Simulation summary

* ilmenite-type NiTiO3, +1.5% uniaxial strain parallel to [1-100]: PET-OMat-S (machine-learned potential) (remark: not the ground state) mean atomic volume 10.4 Å3/atom [expt.: unstrained NiTiO3 (R-3): volume 10.11 Å³/atom (diffraction)]
* SrTiF6 [R-3m]: DFT (r2SCAN) mean atomic volume 12.9 Å3/atom
* NaAgTe [#216]: DFT (r2SCAN) mean atomic volume 27.1 Å3/atom
* NbSnSSe3 [#156]: r²SCAN+D3(BJ) mean atomic volume 23.4 Å3/atom
* ordered In0.25Ga0.75Te0.5S0.5 [#156], pressurized to 3 GPa: vdW-DF3-opt1 mean atomic volume 24.6 Å3/atom
* Pd3Ag [Pm-3m]: PBEsol+SOC mean atomic volume 15.0 Å3/atom
* HfTaPt4 [#47]: DFT (r2SCAN) mean atomic volume 16.6 Å3/atom
* Ti3MoRu2 [#123]: SevenNet-0 (machine-learned potential) mean atomic volume 15.1 Å3/atom
* CdHg2Zn3Te6 [#156]: Stillinger-Weber (force field) mean atomic volume 30.9 Å3/atom
* LiCuSe [#187]: DFT-PBEsol mean atomic volume 17.5 Å3/atom
* ZrVZn [#129], pressurized to 2.5 GPa: DFT (LDA) mean atomic volume 15.6 Å3/atom
* Pd9Mg2Cd [#164]: MS-B86bl mean atomic volume 15.4 Å3/atom